Computed values

tetragonal Pb2SeTe3Zn2 (P-4m2) by HSE06 => volume 35.0 Å³ per atom
TiWNiSi3 (Amm2) by MACE-MPA-0 (machine-learned potential) (remark: doubtful: it relaxed to a cell whose proportions differ from the given one's by over 8%) => volume 13.6 Å³ per atom
trigonal C3MoNbSi (P3m1), 43% unlike-species pairs, P3m1 ordering by PBEsol => volume 12.3 Å³ per atom
fluorite-type FeSi2, under biaxial strain of +0.5% in the (111) plane by PBEsol => volume 12.9 Å³ per atom [experiment: unstrained FeSi2 (P4/mmm): volume = 12.88 Å³/atom (diffraction)]
rhombohedral BIr3Pb (R-3m) by MACE-MPA-0 (machine-learned potential) => volume 15.1 Å³ per atom
monoclinic C4H4N8 (P21/c), at 2 GPa by r2SCAN+D3(BJ) => volume 9.2 Å³ per atom [experiment: C4H4N8 (P21/c) at ambient pressure: volume = 10.39 Å³/atom (93 K, diffraction)]
tetragonal Ag3Co3CuRh (P-4m2) by r2SCAN (remark: doubtful: it relaxed to a cell whose proportions differ from the given one's by over 8%) => volume 14.1 Å³ per atom
2H-AlCuO2, under biaxial strain of +1% in the (10-10) plane by AM05 => volume 10.1 Å³ per atom [experiment: unstrained AlCuO2 (P63/mmc): volume = 9.99 Å³/atom (diffraction)]